According to LAK, CaMg₄Hf in P6̄m2 (remark: doubtful: it includes the strain energy of another functional's geometry) has a formation enthalpy of 0.1 eV per atom.

At the HSE06 level, HfVO₄ in Pc shows a magnetic moment per atom of 0.2 μB/atom.

At the WC level, a sheet of TiSnS2Se2 shows an electronic DOS in a window of about ±0.2 eV centered on the Fermi energy of 0.170 states/eV per atom.

In the lab, unstrained TaN (P-62m) shows a volume of 11.34 Å³/atom (diffraction). At the revTPSS level, ε-tantalum nitride in P6̄2m (-3% equibiaxial strain in (0001)) shows a volume of 11 A^3/atom.

At the WC level, Fe₂Co₂N in P4/mmm shows a magnetic moment per atom of 1.5 μB/atom.

At the PBE level, CdMg2Se3 in P-3m1 shows a calculated lowest direct band-gap energy E_dir of 1.510 eV.

At the PBEsol level, manganese telluride in P6₃/mmc (+3.6% biaxial strain parallel to (0001), zero out-of-plane strain) (remark: doubtful) shows an electronic DOS in a window of about ±0.2 eV centered on the Fermi energy of 0.091 states/eV per atom and a strain energy Es of 18.40 meV/atom.

According to PW91, CdZnGe₂O₆ in R3 has a calculated Eg of 1.9 eV.

At the PBE level, MnFeNi₂ in Pmmm shows a longest center-to-vertex distance in the Mn coordination polyhedron of 2.628 Å.

At the PBE level, Ba₂NbZrO₆ in P4/mmm shows a formation enthalpy of -3.1 eV per atom.

At the PBEsol level, LuGdTe₂ in R3̄m (remark: doubtful) shows an electronic DOS in a window of about ±0.2 eV centered on the Fermi energy of 0.976 states/eV per atom and a spin polarization near EF of -48.36 %.

According to LDA, antiperovskite CdCNi3 in Pm-3m has an electronic DOS in a window of about ±0.2 eV centered on the Fermi energy of 0.796 states/eV per atom.